Simulation summary

Crystal  Symmetry  Case  experiment  Functional  Result
Zr4Ru2NiGa  R-3m  -  -  r²SCAN  cell volume per atom 18 Å^3/atom
C<sub>16</sub>H<sub>22</sub>O<sub>8</sub>  P-1, triclinic  under 1 GPa  -  DD-r2SCANH  theoretical minimum vertical band gap 5.582 eV
TiB  I4<sub>1</sub>/amd, tetragonal  -  TiB (Pnma): band gap 0 eV (a metal, no gap)  GGA-PBEsol  theoretical VBM–CBM gap 0.0 eV
C<sub>14</sub>H<sub>14</sub>Cl<sub>2</sub>HgN<sub>2</sub>O  P-1, triclinic  -  volume 11.55 Å³/atom (293 K, diffraction)  r2SCAN+D3(BJ)  cell volume per atom 11 Å^3/atom
Ag2CuPTe4  I-4, #82  -  -  optB86b-vdW  theoretical VBM–CBM gap 0.0 eV
ordered Ga<sub>0.5</sub>Al<sub>0.5</sub>As  P3m1, trigonal  -  -  GGA-PBEsol  cell volume per atom 23 Å^3/atom
Cs<sub>2</sub>La<sub>2</sub>TeSe<sub>3</sub>  P3m1, trigonal  -  -  GGA-PBEsol  hole effective mass (harmonic mean over directions) 0.704 m_e
InGa<sub>4</sub>P<sub>2</sub>As<sub>3</sub>  Imm2, orthorhombic  -  -  GGA-PBEsol  m<sub>e</sub>* 0.04 m_e
Al<sub>3</sub>NbW<sub>2</sub>Ag<sub>2</sub>  Pmm2, orthorhombic  under 3 GPa  -  HSE12  electronic density of states near the Fermi level (within about 0.2 eV) 0.283 states/eV per atom
TiNbRu<sub>2</sub>Co<sub>2</sub>  Imm2, orthorhombic  -  -  PET-OMat-S (machine-learned potential)  cell volume per atom 14 Å^3/atom
beta-GaTe  -  under 8 GPa  -  r2SCAN+D3(BJ)  electronic density of states near the Fermi level (within about 0.2 eV) 0.018 states/eV per atom
TiFe4Ir  F-43m  +2.4% uniaxial strain along [001], other dimensions held  -  rVV10  strain energy 6.363 meV per atom; longitudinal stress in uniaxial tension (+) or compression (−) 6.377 GPa
SrSnO3  Imma  +1.2% uniaxial strain along [010]  -  r²SCAN  strain energy 1.251 meV per atom; longitudinal stress in uniaxial tension (+) or compression (−) 2.718 GPa
YAlO2S  P4mm  -2.4% biaxial strain in the (001) plane  -  GGA-PBEsol  onset energy of strong light absorption (abs. coeff. 10/μm) 4.252 eV; reflectance R at λ = 589 nm 16.09 %; real part of the complex refractive index at 589 nm 2.339; imaginary part of the refractive index at 589 nm 0.000; real part of the complex refractive index at 193 nm 2.491; imaginary part of the refractive index at 193 nm 1.190
VOI  P2/c, monoclinic  -  -  vdW-DF-C09  magnetization M 0.0 μB/atom
Ta<sub>4</sub>Ti<sub>5</sub>  I4/mmm, tetragonal  -  -  SCAN  electronic density of states near the Fermi level (within about 0.2 eV) 1.813 states/eV per atom
V<sub>3</sub>WSi<sub>2</sub>C<sub>6</sub>  P3m1, trigonal  -  -  BEEF-vdW  electronic density of states near the Fermi level (within about 0.4 eV) 0.556 states/eV per atom
Fe<sub>3</sub>CoMn<sub>2</sub>  C2/m, monoclinic  ε<sub>biax</sub> = -0.8% in the (001) plane  -  HSEsol  theoretical VBM–CBM gap 0.0 eV
CdSn<sub>4</sub>S<sub>5</sub>  I4/mmm, tetragonal  -  -  PET-MAD-S 1.6 (machine-learned potential)  softest optical mode frequency at q = 0 (negative if unstable) -112.4 cm^-1
SrCu  P6<sub>3</sub>/mmc, hexagonal  -  -  HSE  cell volume per atom 32 Å^3/atom
Au<sub>3</sub>TaTe<sub>4</sub>  P-42m, tetragonal  ε<sub>biax</sub> = +1% in the (001) plane  -  r²SCAN  electronic density of states near the Fermi level (within about 0.2 eV) 0.086 states/eV per atom; strain energy 0.764 meV per atom; direction-averaged in-plane stress σ<sub>ip</sub> (positive for tension) 0.435 GPa
vacancy-ordered double perovskite Cs<sub>2</sub>TeBr<sub>6</sub>  Fm-3m, cubic  ε_[001] = -0.75%, uniaxial  unstrained Cs2TeBr6 (Fm-3m): volume 35.85 Å³/atom (diffraction)  PET-MAD-S 1.6 (machine-learned potential)  cell volume per atom 37 Å^3/atom
L12 Ni<sub>3</sub>Sn  Pm-3m, cubic  ε_[001] = +2.4%, uniaxial  unstrained Ni3Sn (P63/mmc): band gap 0 eV (a metal, no gap)  r²SCAN  theoretical VBM–CBM gap 0.0 eV
CAl<sub>4</sub>Cl<sub>6</sub>O  R3m, rhombohedral  under 0.5 GPa  -  HSE06+D3  theoretical minimum vertical band gap 3.373 eV